Calculated properties

compound; space group; case; observed; method; remark; result
D022 tantalum trialuminide; -; same cell size and shape as MoAl3; -; RPBE+SOC; -; average DOS within approximately ±0.2 eV of the Fermi level 0.142 states/eV per atom
fcc rhodium metal; -; -; -; DFT (PBEsol); -; "average DOS within approximately ±0.2 eV of the Fermi level 1.289 states/eV per atom; mean carrier speed at the Fermi energy 6.125 10⁵ m/s"
CuIn; P3m1; -; -; DFT (PBE); -; "average DOS within approximately ±0.2 eV of the Fermi level 0.366 states/eV per atom; mean carrier speed at the Fermi energy 8.861 10⁵ m/s"
cubic intermetallic CoPt; Pm-3m, no. 221; -; CoPt (CuAuI type, P4/mmm): ordered moment 1.6 μB (for Co, atomically ordered); DFT (PBEsol); -; "average DOS within approximately ±0.2 eV of the Fermi level 1.706 states/eV per atom; mean carrier speed at the Fermi energy 2.393 10⁵ m/s; spin polarization around the Fermi energy -82.19 %; largest local magnetic moment (spin contribution) 1.897 μ_B"
SrZn2N2; P2/m; +1.6% uniaxial strain along [100]; -; DFT-LDA; -; average DOS within approximately ±0.2 eV of the Fermi level 0.206 states/eV per atom
MnAs; Pnma; -1% biaxial strain in the (001) plane; unstrained MnAs (NiAs type, P63/mmc): ordered moment 2.7 μB (powder, for Mn, 293 K, magnetic form factor extrapolated to zero scattering vector, neutron diffraction); DFT-LDA; -; "average DOS within approximately ±0.2 eV of the Fermi level 0.556 states/eV per atom; spin polarization around the Fermi energy -24.53 %; largest local magnetic moment (spin contribution) 1.873 μ_B"
tetragonal intermetallic TaRuCu2; P4/mmm, no. 123; -; -; MS2; -; "average DOS within approximately ±0.2 eV of the Fermi level 0.555 states/eV per atom; mean carrier speed at the Fermi energy 3.816 10⁵ m/s"
tetragonal nickel indium arsenide (Ni6InAs); P4/mmm, no. 123; biaxially strained by +2.4% in the (100) plane; -; DFT (PBE); doubtful; average DOS within approximately ±0.2 eV of the Fermi level 0.639 states/eV per atom
trigonal Ge4SiSn3; P3m1, no. 156; +1% strain applied along the [0001] axis; -; r²SCAN+rVV10; -; average DOS within approximately ±0.2 eV of the Fermi level 0.168 states/eV per atom
hexagonal titanium rhenium sulfide (TiReS4); P-6m2, no. 187; -; -; DFT-LDA; -; average DOS within approximately ±0.2 eV of the Fermi level 0.705 states/eV per atom
trigonal platinum dibismuthide; P-3m1, no. 164; initial structure: P-3m1; -; DFT (PBE); -; "average DOS within approximately ±0.2 eV of the Fermi level 0.631 states/eV per atom; structural energy difference relative to the Pa-3 form 23.93 meV/atom"
tetragonal molybdenum monoboride; -; biaxially strained by +3% in the (100) plane; -; MS2; -; average DOS within approximately ±0.2 eV of the Fermi level 0.366 states/eV per atom
monoclinic chromium platinum sulfide (CrPtS4); P2/m, no. 10; -; -; LAK; -; "average DOS within approximately ±0.2 eV of the Fermi level 0.370 states/eV per atom; spin polarization around the Fermi energy 18.67 %; largest local magnetic moment (spin contribution) 2.858 μ_B"
inverse Heusler Fe2NiSi; -; at a pressure of 5 GPa; -; DFT-LDA; -; "average DOS within approximately ±0.2 eV of the Fermi level 1.127 states/eV per atom; mean carrier speed at the Fermi energy 2.451 10⁵ m/s; spin polarization around the Fermi energy -47.98 %; largest local magnetic moment (spin contribution) 2.269 μ_B"
cubic intermetallic Fe7Co; Im-3m, no. 229; -; -; DFT (PBE); -; "average DOS within approximately ±0.2 eV of the Fermi level 0.862 states/eV per atom; spin polarization around the Fermi energy 33.66 %; largest local magnetic moment (spin contribution) 2.290 μ_B"
Cu; Fm-3m; -; -; DFT (PBE); -; "average DOS within approximately ±0.2 eV of the Fermi level 0.308 states/eV per atom; mean carrier speed at the Fermi energy 10.77 10⁵ m/s"
trigonal CHfSiSn; P3m1, no. 156; -; -; DFT-LDA; -; average DOS within approximately ±0.2 eV of the Fermi level 0.434 states/eV per atom
CoNi3Al4; P4/mmm; -; -; DFT (PBE); -; average DOS within approximately ±0.2 eV of the Fermi level 0.625 states/eV per atom
Fe2PtPd3Ni2; Amm2; +1.2% uniaxial strain along [010]; -; DFT (PBEsol); -; "average DOS within approximately ±0.2 eV of the Fermi level 0.831 states/eV per atom; spin polarization around the Fermi energy -60.43 %; largest local magnetic moment (spin contribution) 3.117 μ_B; strain energy 0.894 meV/atom; σ_uniaxial (tensile > 0) 1.922 GPa"
orthorhombic Ge2Pd2Ru3Si3; Cmmm, no. 65; at a pressure of 1.5 GPa; -; r²SCAN+D3(BJ); -; average DOS within approximately ±0.2 eV of the Fermi level 0.273 states/eV per atom
SiS2; P63/mmc; -; -; PBE+D3; -; "average DOS within approximately ±0.2 eV of the Fermi level 0.124 states/eV per atom; structural energy difference relative to the Ibam form 535.4 meV/atom"
ZrOs; Pm-3m; -; -; DFT (PBEsol); -; "average DOS within approximately ±0.2 eV of the Fermi level 0.203 states/eV per atom; mean carrier speed at the Fermi energy 9.356 10⁵ m/s; G_VRH 109.0 GPa; E_Hill 282.2 GPa; elastic stiffness c11 401.9 GPa; elastic stiffness c12 142.1 GPa"
β-FeB; Pnma; spins ferromagnetic; FeB (Pnma): ordered moment 1.1 μB (for Fe, 4 K, magnetisation); DFT-LDA; -; "average DOS within approximately ±0.2 eV of the Fermi level 0.797 states/eV per atom; spin polarization around the Fermi energy -78.78 %; largest local magnetic moment (spin contribution) 1.081 μ_B"
trigonal NbS6SbSr; P312, no. 149; -1.5% strain applied along the [0001] axis; -; DFT-LDA; doubtful; average DOS within approximately ±0.2 eV of the Fermi level 0.118 states/eV per atom